According to r2SCAN, PbSnMg2Se4 (R3m) has a crystal density of 5.862 g/cc, a mean NN distance of 2.861 Å, an a of 4.076 Å, a lattice constant c of 40.79 Å and an average distance from the Mg site to its 6 nearest neighbors of 2.795 Å. According to r2SCAN, AgAlS2 (P3m1) (+1% uniaxial strain along [11-20]) has an atomic volume of 18.4 Å³/atom. When unstrained AgAlS2 (P3m1) is measured, the volume is 18.14 Å³/atom (diffraction). At the r²SCAN+D3(BJ) level, C₈H₄N₂S₂ (P2₁/c) (at 4.5 GPa) shows an atomic volume of 9.6 Å³/atom. Experimentally, C8H4N2S2 (P21/c) at ambient pressure has a volume of 11.69 Å³/atom (153 K, diffraction). According to LDA, Al₂ScLaO₆ (P4/mmm) ([100], [001] shear strain component = +1.5%) has a conduction-band effective mass of 0.64 m0. At the RPA@r²SCAN level, germanium disulphide (P3₁21) shows a formation enthalpy of -0.42 eV/atom. When GeS2 (phase not stated) is measured, the formation enthalpy is -125.4 kJ/mol (298 K). At the mBEEF level, Zn₂SnPbS₄ (R3m) shows an average DOS within approximately ±0.2 eV of the Fermi level of 0.038 states/eV per atom. According to PET-OMat-S (machine-learned potential), Mo₅Nb₄Ti (P4/mmm) has an atomic volume of 16.7 Å³/atom. According to HSE06, SnMgCs₂Se₄ (I4̄2m) (in the Cs₂MgSnTe₄ lattice) has a calculated bandgap of 2.57 eV.